DFT results

With PET-OMat-S (machine-learned potential), we obtain for RuCo2NiSi8 (Cm) an energy of formation of -0.39 eV per atom.

Calculations on Pb2ZnO3 (C2/m) with LAK yield an energy of formation of -1.39 eV per atom.

Calculations on KTlAl2H8 (Cmmm) with PET-MAD-S 1.6 (machine-learned potential) yield an energy of formation of -0.05 eV per atom.

With PW91, we obtain for FeAl2B6 (C2/m) (remark: doubtful: it includes the strain energy of another functional's geometry) an energy of formation of -0.08 eV per atom.

With SevenNet-0 (machine-learned potential), we obtain for As1 Cd2 Cl1 (P3m1) an energy of formation of -0.45 eV per atom.

Calculations on Nb2 Ni8 Ta1 Ti1 (R3m) with r2SCAN+rVV10 (remark: doubtful: it includes the strain energy of another functional's geometry) yield an energy of formation of -0.21 eV per atom.

With DFT (LDA), we obtain for Nb1 O5 Ta1 (Pm) (remark: doubtful: it includes the strain energy of another functional's geometry) an energy of formation of -3.07 eV per atom.

Calculations on La1 O6 Pb2 Ta1 (R3) with MS2 (remark: doubtful: it includes the strain energy of another functional's geometry) yield an energy of formation of -2.38 eV per atom.

With PET-OMAD-S (machine-learned potential), we obtain for a sheet of SnBi2Te4 an energy of formation of -0.23 eV per atom.

With DFT (LDA), we obtain for Bi2Sr2CaCu2O8 (I4/mmm) an energy of formation of -2.11 eV per atom.

Calculations on Ge2 Si1 Ta1 (P4̄m2) with DFT (LDA) (remark: doubtful: the cell isn't fully relaxed) yield an energy of formation of 0.70 eV per atom.

Calculations on zinc-blende SrO (F-43m) with TPSS yield an energy of formation of -2.62 eV per atom. Experimentally, SrO (Fm-3m) has a formation enthalpy of -592 kJ/mol (298 K, Kubaschewski thermochemical tables).

With DFT (LDA), we obtain for Cd3 Pt3 Sn1 Zn1 (Pmm2) an energy of formation of -0.18 eV per atom.

Calculations on Al3 As1 P2 (P3m1) with DFT-PBE yield an energy of formation of -0.58 eV per atom.

With DFT-PBEsol, we obtain for Al1 In2 N4 Y1 (Pm) an energy of formation of -0.73 eV per atom.

Calculations on N2 Ru1 Zr1 (P4/mmm) with DFT-r2SCAN (remark: doubtful: it includes the strain energy of another functional's geometry) yield an energy of formation of -0.76 eV per atom.

With rev-vdW-DF2, we obtain for ordered In₀.₅Al₀.₅BN₂ (P6̄m2) an energy of formation of 0.46 eV per atom.

With DFT-r2SCAN, we obtain for LiGe2C4 (Amm2) (remark: doubtful: it includes the strain energy of another functional's geometry) an energy of formation of 0.59 eV per atom.

With DFT-r2SCAN, we obtain for Ba2 O6 Ru1 Ta1 (P4/mmm) an energy of formation of -2.75 eV per atom.

Calculations on Mo8N5 (Cmmm) with PET-OMat-S (machine-learned potential) yield an energy of formation of -0.33 eV per atom.

With PET-OMat-S (machine-learned potential), we obtain for Ge3 La1 Pd2 (P6/mmm) an energy of formation of -0.60 eV per atom.

Calculations on AlB2-type NbB2 (P6/mmm) with SCAN (remark: doubtful: it includes the strain energy of another functional's geometry) yield an energy of formation of -0.67 eV per atom. As measured, it has a formation enthalpy of -251 kJ/mol, or -0.8673 eV/atom.

With DFT-r2SCAN, we obtain for ordered W₀.₅Mo₀.₅STe (P6̄m2) (remark: doubtful: it includes the strain energy of another functional's geometry) an energy of formation of -0.45 eV per atom.

Calculations on SrCr3Mn4O12 (Im-3) with PBE+U yield an energy of formation of -2.11 eV per atom.